Simulation summary

Q: What does PET-MAD-S 1.6 (machine-learned potential) give for trigonal WSiC2 [No. 156] (-2.4% biaxial strain in the (10-10) plane)?
A: The E_strain is 18.59 meV per atom and the direction-averaged in-plane stress σip (positive for tension) is -11.08 GPa.

In experiments on unstrained Cs2HgO2 (I4/mmm), a = 4.35, c = 14.51 Å (diffraction).
Task: estimate the GGA-PBE result for tetragonal Cs2HgO2 [No. 139] (+1% biaxial strain in the (001) plane).
Answer: cell parameter a 4.588 Å, cell parameter along the c axis 14.52 Å, density 5.415 g cm⁻³, mean nearest-neighbour distance 2.356 Å, distance from oxygen to the closest atom in its first coordination shell 2.001 Å and maximum first-shell bond length around oxygen 2.001 Å

Q: What does GGA-PBEsol give for trigonal TiSi2C3 [No. 156] (at 10 GPa)?
A: The cell parameter a is 2.760 Å, the cell parameter along the c axis is 9.236 Å, the density is 3.818 g cm⁻³, the mean nearest-neighbour distance is 1.818 Å, the distance from carbon to the closest atom in its first coordination shell is 1.534 Å and the maximum first-shell bond length around carbon is 1.662 Å.

Q: What does HSE give for cubic Cs2PbGeBr6 [No. 225]?
A: The calculated Eg^dir is 1.450 eV.

Q: What does GGA-PBEsol give for Ga5AlP6 [P3m1] (+2.25% shear strain between [0001] and [1-100]) (remark: doubtful: the result may have an error that comes from the set-up or the analysis)?
A: The hole effective mass mh* harmonically averaged over directions is 0.251 m_e.

Task: estimate the r²SCAN result for perovskite Ti3AlC (at 6 GPa).
Answer: N(E) within ~0.2 eV of EF 0.518 states/eV per atom

Task: estimate the LDA result for hexagonal VBC [No. 187].
Answer: V/N 7.3 Å³ per atom

Q: What does MACE-MPA-0 (machine-learned potential) give for gamma′-Fe4C?
A: The bulk modulus is 231 GPa.

Q: What does GGA-PBE give for pyrite-type platinum diantimonide [No. 205]?
A: The N(E) within ~0.4 eV of EF is 0.174 states/eV per atom.

Task: estimate the r²SCAN result for W4Ag3 [Fmm2] (-4.5% uniaxial strain along [001]).
Answer: cell parameter a 3.244 Å, b 4.411 Å, cell parameter along the c axis 31.36 Å, density 15.68 g cm⁻³, mean nearest-neighbour distance 2.721 Å and distance from silver to the closest atom in its first coordination shell 2.737 Å

Task: estimate the r²SCAN result for xanthoconite silver orthothioarsenite (-1% uniaxial strain along [001]).
Answer: electron band mass 0.97 m_e

Q: What does GGA-PBE give for Al2NP [P3m1] (+0.75% biaxial strain in the (0001) plane)?
A: The cell parameter a is 3.519 Å, the cell parameter along the c axis is 5.778 Å, the density is 2.651 g cm⁻³, the mean nearest-neighbour distance is 2.046 Å, the distance from nitrogen to the closest atom in its first coordination shell is 1.913 Å and the maximum first-shell bond length around nitrogen is 2.087 Å.

Q: What does r2SCAN+D3(BJ) give for rhombohedral MgZnNBr [No. 160]?
A: The electron band mass is 0.19 m_e.

Task: estimate the HSE06@PBE result for orthorhombic MgZn2S2Se [No. 44] (on the lattice of CdZn2S2Se).
Answer: calculated band gap Eg 3.02 eV

Q: What does GGA-PBEsol give for monoclinic CaCrCl5 [No. 15]?
A: The largest on-site spin moment is 2.577 μB.

Q: What does GGA-PBEsol give for tetragonal RbCdSb [No. 129] (on the lattice of KCdSb)?
A: The C33 is 51.81 GPa, the C44 is 6.38 GPa, the ν_VRH is 0.339, the polycrystalline longitudinal elastic wave velocity vl is 2.926 km s⁻¹, the aggregate shear-wave velocity VS is 1.443 km s⁻¹ and the Debye temperature from elastic constants is 153.3 K.